Formula	Symmetry	System	experimental value	Theory	Mean atomic volume [Å³/atom]
In2CS	R3m	-	-	r2SCAN+rVV10	20.7
InLi3S2	Cmme	-	-	revPBE+D3(BJ)	26.9
NaCrSe₂	R-3m, no. 166	-	volume 20.34 Å³/atom (4 K, diffraction)	PET-OMat-S (machine-learned potential)	21.1
ordered CoGe₀.₂₅Si₀.₇₅	R3, no. 146	-	-	DFT-r2SCAN	11.0
NiAl (nickel monoaluminide)	R-3m, no. 166	ε_biax = +1.6% in the (0001) plane	unstrained NiAl (Pm-3m): volume 11.96 Å³/atom (diffraction)	PET-OMat-S (machine-learned potential)	12.8
CuPt-ordered InP₀.₅As₀.₅	-	-0.5% uniaxial deformation along [0001]	-	PET-OMAD-S (machine-learned potential)	26.7
CaZn₂	Imma, no. 74	-	-	WC	20.1
Ba₆GeSnO₂	P4/mmm, no. 123	-	-	DFT (LDA)	30.3